Calculated properties

## zinc silicate phase II, -1.5% (001) biaxial strain
rigid-ion Morse (force field) results
atomic volume: 11.2 Å3/atom
measured: unstrained Zn2SiO4 (R-3): volume = 12.46 Å³/atom (diffraction)

## CuBiSe2 in R-3m
SevenNet-0 (machine-learned potential) results
atomic volume: 22.8 Å3/atom

## tetragonal Y-Cr-Ga compound Y2Cr5Ga9 in I4/mmm
PBE results
net magnetic moment μ: 0.61 μ_B/atom

## trigonal SnSi2C3 in P3m1
HSE06 results
calculated minimum direct band gap: 3.443 eV